{"formula": "SnO2", "sg": "P3221", "xc": "GGA-PBE", "computed minimum vertical band gap [eV]": 1.881, "experiment": "SnO2 (P42/mnm): band gap 3.6 eV (300 K, optical)"}
{"formula": "ScAl3O6", "sg": "Cm", "case": "on the lattice of ScGa3O6", "xc": "mBJ", "computed minimum vertical band gap [eV]": 5.367}
{"formula": "Cs4CdPb3Br12", "sg": "Im-3m", "case": "+2.4% biaxial strain in the (001) plane, other dimensions held", "xc": "HSE06@PBE", "computed minimum vertical band gap [eV]": 3.073}
{"formula": "ZnSnS2 (zinc tin sulfide)", "sg": "P-6m2", "case": "at 0.5 GPa", "xc": "HSE06@PBE", "computed minimum vertical band gap [eV]": 1.102}
{"formula": "ZnO (zinc oxide)", "xc": "GW (G0W0@PBE)", "computed minimum vertical band gap [eV]": 1.809, "experiment": "band gap 3.35 eV (300 K)"}
{"formula": "HfOS", "sg": "F-43m", "xc": "r²SCAN", "computed minimum vertical band gap [eV]": 1.650}
{"formula": "SnSi3 (tin silicide)", "sg": "P-4m2", "xc": "r²SCAN", "computed minimum vertical band gap [eV]": 0.687}
{"formula": "2H-WTe2", "sg": "P63/mmc", "xc": "B3LYP", "computed minimum vertical band gap [eV]": 1.975}
{"formula": "H4CaMgO4", "sg": "C2/m", "xc": "LDA", "computed minimum vertical band gap [eV]": 3.875}
{"formula": "Ta2O5 (tantalum oxide)", "sg": "Pmmn", "case": "-0.75% axial strain in the [010] direction", "xc": "GGA-PBE", "computed minimum vertical band gap [eV]": 2.954, "experiment": "unstrained Ta2O5 (Amm2): band gap 4.0 eV (powder, diffuse reflectance)"}
{"formula": "Cu2InGaO4 (copper indium gallium oxide)", "sg": "P2/m", "case": "uniaxial strain ∥ [100]: -3%, transverse dimensions constant", "xc": "revPBE+D3(BJ)", "computed minimum vertical band gap [eV]": 0.366}
{"formula": "Ba3AsPO8", "sg": "R3m", "case": "+1.5% uniaxial strain along [0001]", "xc": "GGA-PBE", "computed minimum vertical band gap [eV]": 4.280}
{"formula": "Zn4SeS3", "sg": "P-43m", "xc": "r2SCAN+rVV10", "computed minimum vertical band gap [eV]": 2.405}
{"formula": "Pb3ZrTi2O9 (lead zirconium titanium oxide)", "sg": "Pm", "case": "(010) plane strained biaxially by +1.6%", "xc": "r²SCAN", "computed minimum vertical band gap [eV]": 2.682}
{"formula": "VCoSi (vanadium cobalt silicide)", "sg": "F-43m", "xc": "GGA-PBEsol", "computed minimum vertical band gap [eV]": 0.999}
{"formula": "InGaAl2Sb4", "sg": "Cm", "xc": "GGA-PBE", "computed minimum vertical band gap [eV]": 0.193}
{"formula": "Sn2SSe3", "sg": "P-3m1", "case": "-1% axial strain in the [1-100] direction", "xc": "HSE06@PBE", "computed minimum vertical band gap [eV]": 1.467}
{"formula": "CdSn3O4 (cadmium tin oxide)", "case": "2D form, +2% in-plane uniaxial strain perpendicular to the shortest lattice vector, other dimensions fixed", "xc": "GGA-PBEsol", "computed minimum vertical band gap [eV]": 1.804}
{"formula": "OsSb2", "sg": "Pnnm", "case": "-2% uniaxial strain along [100]", "xc": "GLLB-SC", "computed minimum vertical band gap [eV]": 1.073}
{"formula": "Mg6WTeO12", "sg": "R-3", "xc": "HSE06@PBE", "computed minimum vertical band gap [eV]": 5.366}
{"formula": "GeTi3O8", "sg": "P-4m2", "xc": "GLLB-SC", "computed minimum vertical band gap [eV]": 4.438}
{"formula": "InPb2NbO6", "sg": "P4/mmm", "xc": "HSE06@PBE", "computed minimum vertical band gap [eV]": 3.303}
{"formula": "spinel CdIn2O4", "sg": "Fd-3m", "xc": "GGA-PBE", "computed minimum vertical band gap [eV]": 1.138}
{"formula": "PbAs2S4", "sg": "Pnma", "case": "at 3 GPa", "xc": "GGA-PBE", "computed minimum vertical band gap [eV]": 0.853}